Zn₂AlO₂N (P6₃mc)
functional: DFT-HSE06
calculated least direct gap: 3.22 eV
density: 5.00 g/cm³
energy above competing phases: 60 meV/atom

tetragonal scheelite BiVO4 (I41/a)
functional: an optimally tuned hybrid (PBE-based)
tuned share of exact exchange at short range: 18.0 %
spread of the Wannier function that it's tuned on: 1.07 Å²

BaTeO3 (P21/m)
functional: DFT-HSE06
volume: 18.9 Å³/atom
measured: volume 18.76 Å³/atom (diffraction)

Ti2TaO6 (C2/m)
functional: r²SCAN+U
largest atomic moment: 0.34 μB
magnetisation: 0.00 T
lead of parallel spins over the best other order: -2 meV per magnetic atom

SrAl₂Si₂ (P3̄m1)
functional: DFT-r2SCAN
density: 2.90 g/cm³
energy above competing phases: -63 meV/atom
cohesive energy: 4.02 eV/atom
states at Fermi level: 0.08 per eV per atom

SrAu₅Zn (Imm2)
functional: DFT-r2SCAN
net magnetic moment: 0.00 μB/atom

CaVSi2O6 (C2/c)
functional: r²SCANh
volume: 11.2 Å³/atom

MoSb₂O₆ (P1̄)
functional: DFT-r2SCAN
shear modulus: 33 GPa
Young's modulus: 81 GPa

double perovskite Ba₂MgMoO₆
functional: DFT-r2SCAN
density: 6.14 g/cm³
energy above competing phases: -38 meV/atom
cohesive energy: 5.74 eV/atom

Cs₂NbF₆ (P3̄m1), neutral vacant niobium site (Va_Nb), Nb-rich limit
functional: DFT-r2SCAN
formation energy: 4.13 eV

Ti3Zn3O (Fd-3m)
functional: DFT-PBEsol
volume: 13.0 Å³/atom

TiS₂ (R3̄m)
functional: rev-vdW-DF2
formation energy: -1.37 eV/atom
measured: TiS2 (A (low-temperature solid), P-3m1): formation enthalpy -407.1 kJ/mol (298 K)

ikunolite (Bi₄S₃) (R3̄m)
functional: DFT-HSE06
calculated band gap: 0.00 eV

Ti₃SnC (Cmcm)
functional: DFT-r2SCAN
shear modulus: 86 GPa
Young's modulus: 215 GPa

AuZn₄ (I4/m)
functional: DFT-r2SCAN
formation energy: -0.10 eV/atom

InGaAsP (R3m)
functional: the study of doping limits (r²SCAN, against HSE06's band edges)
p-type doping limit above the valence-band top: -0.57 eV
n-type doping limit below the conduction-band bottom: -0.73 eV
lower doping limit: -0.73 eV

GeSiO4 (P3121), interstitial Ag
functional: the study of a defect (r²SCAN, against HSE06's band edges)
defect's formation energy in mid-gap, under the growth that favours it: 1.80 eV
interstitial's formation energy in mid-gap, from its element: 1.80 eV

Zr3Be2B4 (C2/m)
functional: DFT-r2SCAN
net magnetic moment: 0.00 μB/atom

Zr₅Ge₄ (P4₁2₁2)
functional: DFT-r2SCAN
bulk modulus: 132 GPa

CdTe
functional: r²SCAN+rVV10
formation energy: -0.52 eV/atom
measured: formation enthalpy -92.5 kJ/mol, or -0.479 eV/atom (single crystal, 298 K)

Hf3ZnO (Cmcm), (010) surface
functional: r²SCAN+rVV10
surface energy: 1.87 J/m2

FeGe₁₅Te₈Se₈ (P1)
functional: DFT-r2SCAN
largest atomic moment: 3.34 μB
magnetisation: 0.00 T
lead of parallel spins over the best other order: -7 meV per magnetic atom

SrIr₄In₂Ge₄ (I4̄2m), (213) surface plane
functional: DFT-r2SCAN
remark: may be polar
surface energy: 1.43 J/m2

ZrNb4 (C2/m)
functional: DFT-r2SCAN
bulk modulus: 148 GPa

rocksalt YN (Fm3̄m)
functional: DFT-r2SCAN
formation energy: -1.96 eV/atom
measured: formation enthalpy -301 kJ/mol (298 K)

Sr₈LuMn₁₅Sb₁₆ (Cm)
functional: r²SCAN+rVV10
volume: 28.1 Å³/atom

Bi₁₁In₂₀AlSe₄₈ (F222)
functional: HSEsol
net magnetic moment: 0.00 μB/atom

Sr₃MgGe₂O₈ (C2/c), (310) surface plane
functional: DFT-r2SCAN
surface energy: 1.01 J/m2

Zn₂In₂S₅ (R3m)
functional: r²SCAN+rVV10
net magnetic moment: 0.00 μB/atom

YSe₃ (Cmcm)
functional: r²SCAN+D4
bulk modulus: 53 GPa

K₃MnO₃ (P2₁/c)
functional: r²SCAN+U
formation energy: -1.71 eV/atom

Sc₅O₆ (C2/m)
functional: DFT-r2SCAN
density: 4.19 g/cm³
energy above competing phases: 82 meV/atom
cohesive energy: 6.81 eV/atom
states at Fermi level: 0.36 per eV per atom